YAlN2 [P3m1], +3% uniaxial strain along [1-100], other dimensions held
functional: DFT (LDA)
total energy per atom referenced to zero strain: 7.698 meV/atom
uniaxial stress (+ tensile, − compressive): 5.775 GPa

ordered Mg0.8Hg0.2Se0.2Te0.8 [I-4, tetragonal]
functional: MACE-MPA-0 (machine-learned potential)
bulk modulus: 35 GPa

CaSbO2Cl [P21/m], -2% biaxial strain in the (001) plane
functional: DFT-r2SCAN
atomic volume: 18.6 Å³/atom

In2GaAsPSb [Cm], +2.25% shear strain between [100] and [010]
functional: HISS
calculated electronic band gap: 0.88 eV

NaGaH [R-3m, rhombohedral]
functional: OFR2
atomic volume: 16.5 Å³/atom

ScZr2Al [I-4m2]
functional: DFT-HSE06
remark: without LO-TO splitting
highest phonon wavenumber at q = 0 (without LO–TO splitting): 257 cm^-1

Ti2GaN [R3m, rhombohedral]
functional: DFT-HSE06
atomic volume: 12.8 Å³/atom

BaSrLuAsO6 [F-43m]
functional: DFT-HSE06
atomic volume: 13.1 Å³/atom

NiSi2P3 [Imm2, orthorhombic], +3% [100] uniaxial strain
functional: AM05
calculated electronic band gap: 0.00 eV

LaYInGe [Amm2, orthorhombic]
functional: r2SCAN+SOC
electronic density of states near the Fermi level (within about 0.4 eV): 0.688 states/eV per atom

BaGa4 [I4/mmm]
functional: DFT-r2SCAN
cell parameter a: 4.571 angstrom
length of lattice vector c: 10.70 angstrom
D_calc: 6.180 g/cm3
mean nearest-neighbour distance: 2.805 angstrom
measured: a = 4.56, c = 10.81 Å (diffraction)

Y2NiN2 [I4/mmm, tetragonal]
functional: DFT-HSE06
calculated electronic band gap: 0.00 eV